Calculated properties

* SrCrO4 (P21/c): HSE06 computed energy band gap 4.3 eV; vs expt.: band gap 2.44 eV (powder, UV-visible diffuse reflectance)
* WTeSe (P63mc): HSE06+D3 computed energy band gap 1.0 eV
* MoP₂S₂ (P3m1): HSE06+D3 computed energy band gap 0.9 eV
* B₄As₃P (P-4m2): HSE06 computed energy band gap 1.6 eV